Computed values

alpha-Mg3Sb2 was studied in BEEF-vdW, where its average volume per atom equals 27.1 A^3/atom. Experimentally, Mg3Sb2 (P-3m1) has a volume of 26.18 Å³/atom (diffraction). Within revTPSS, B2 ScIr (Pm-3m) is found to have a magnetic moment of 0.00 μB per atom. Within r2SCAN+D4, α-TiAu is found to have an average volume per atom of 16.7 A^3/atom. Experimentally, TiAu (Pm-3m) has a volume of 17.23 Å³/atom (diffraction). AgIO3 (Pca2_1, orthorhombic) was studied in rev-vdW-DF2, where its E_form equals -0.36 eV per atom. In the lab, it shows a formation enthalpy of -171.1 kJ/mol (298 K). iron pyrite (FeS2) was studied in LDA, where its average volume per atom equals 12.3 A^3/atom. Experiment gives it a volume of 13.25 Å³/atom (295 K, diffraction). Within LDA, CaTa2O6 (Pnma, orthorhombic) is found to have a theoretical minimum direct band gap of 3.66 eV. Within G0W0 and the Bethe-Salpeter equation, for the lowest exciton, which may be dark or indirect, CsSmGeSe4 (P2_12_12_1, orthorhombic) (based on the r²SCAN-rVV10 crystal structure) (remark: estimated for the indirect exciton, with the direct one at 2.91 eV; 4f levels left out) is found to have a theoretical optical gap of 2.84 eV. In the lab, CsSmGeSe4 (P212121) shows a band gap of 2.2 eV (orthorhombic). half-Heusler LaPdBi was studied in r2SCAN0, where its E_form equals -1.34 eV per atom.